DFT results

InAlNSb(11-20) surface [R3m, no. 160], 3.8 Å slab / PBE / computed electronic band gap: 1.48 eV
zhangpeishanite (BaFCl), (100) surface plane, 11.1 Å slab / PBE / computed electronic band gap: 4.96 eV
Li3AuH4O4 [Cm, no. 8], atomically thin sheet, thickness 1 layer / PBE0@PBE / computed electronic band gap: 2.75 eV
hcp metallic silver(11-20) surface [P6_3/mmc, no. 194], 7.2 Å slab / BLYP / computed electronic band gap: 0.00 eV [measured: bulk Ag (Fm-3m): band gap 0 eV (a metal, no gap)]
ScVC2(11-20) surface [R-3m, no. 166], 9.2 Å slab / WC / computed electronic band gap: 0.00 eV
InGaAlAs3, film with its surfaces parallel to the (11-20) planes, film thickness ~8 Å, plane indexed on the ordered lattice / PBE / computed electronic band gap: 1.11 eV
InGa2AlS6 [Cm], sheet, 1 layer / PBE+D3(BJ) / computed electronic band gap: 1.08 eV
zinc-blende SiGe / r2SCAN / computed electronic band gap: 0.78 eV [measured: Si0.5Ge0.5 (alloy, amorphous): optical gap 1.43 eV (film, hydrogenated a-Si,Ge:H, about 50 at.% Ge, magnetron sputtered, Tauc plot)]
PbSe [Cmcm], sheet, 2 layers / PBE0@PBE / computed electronic band gap: 2.20 eV [measured: bulk PbSe (phase not stated): band gap 0.27 eV (300 K, at L point)]
Hf2SiGeO8 [P-4m2, no. 115] / PBEsol / computed electronic band gap: 4.60 eV
VSnS4 [P2/m, no. 10], atomically thin sheet, thickness 1 layer / r2SCAN / computed electronic band gap: 0.00 eV
Co, (111) film, about 8 Å thick, with Ag for the outermost Co / revPBE / computed electronic band gap: 0.00 eV
lead metagermanate(001) surface [C2/m, no. 12], 13.4 Å slab / LDA / computed electronic band gap: 1.24 eV [measured: PbGeO3 (phase not stated): optical gap 3.94 eV (powder, nanostructure, flower-like microstructures of nanorods 100-300 nm wide, optical absorption edge)]
Sc4AlN5(100) surface [C2/m, no. 12], 4.5 Å slab / LDA / computed electronic band gap: 0.00 eV
Si2GeN4 [I-42d, no. 122] / PBE / computed electronic band gap: 3.11 eV
Cd4SeSTe2 [Pm, no. 6] / r2SCAN+rVV10 / computed electronic band gap: 0.53 eV
Ge3SSeTe(11-20) surface [P3m1, no. 156], 5.9 Å slab / PBEsol / computed electronic band gap: 0.54 eV
SrCaBa2Zr4O12 [I4/mmm, no. 139] / PBEsol / computed electronic band gap: 3.19 eV
Mg2NiZnSn2(11-20) surface [R3m, no. 160], 4.4 Å slab / LDA / computed electronic band gap: 0.00 eV
BST 50/50 [Imm2, no. 44] / revPBE / computed electronic band gap: 2.34 eV [measured: Ba0.5Sr0.5TiO3 (alloy, Pm-3m): optical gap 3.96 eV (film)]
CuPt-ordered In2PAs / LDA / computed electronic band gap: 0.00 eV
3R-MoS2 [R3m], sheet, 3 layers / PBEsol / computed electronic band gap: 0.94 eV
AgAuPb8 [C222] / PBE+D3(BJ) / computed electronic band gap: 0.00 eV
TiVO4 [Pmn21] / HSEsol / computed electronic band gap: 2.43 eV
KAg2SbTe4 [I-42m, no. 121] / HSE06@PBE (remark: doubtful: the step to a band edge, which was taken from another method's bands, may not hold here) / computed electronic band gap: 0.85 eV
β-Ga2O3 [C2/m], (100) surface, 17.9 Å film / HSE06@PBE / computed electronic band gap: 3.98 eV [measured: bulk Ga2O3 (β, C2/m): optical gap 4.7 eV (single crystal, (100) face, UV transmission)]
zinc-blende tin monocarbide / GW (G0W0 from PBE) / computed electronic band gap: 1.27 eV
ZnSnI5Br, atomically thin sheet / HSE06@PBE / computed electronic band gap: 1.72 eV
Ga3TeS2, atomically thin sheet / HSE06 / computed electronic band gap: 2.53 eV
SrMg2FeH8(10-10) surface [P-3m1, no. 164], 3.9 Å slab / HSE06 (remark: doubtful) / computed electronic band gap: 3.76 eV
Na2ClF(110) surface [P4/mmm, no. 123], 8.0 Å slab / PBE / computed electronic band gap: 4.97 eV
copper, film with its surfaces parallel to the (111) planes, roughly 8 Å in thickness, outermost Cu sites occupied by Pd / LDA (VWN) / computed electronic band gap: 0.00 eV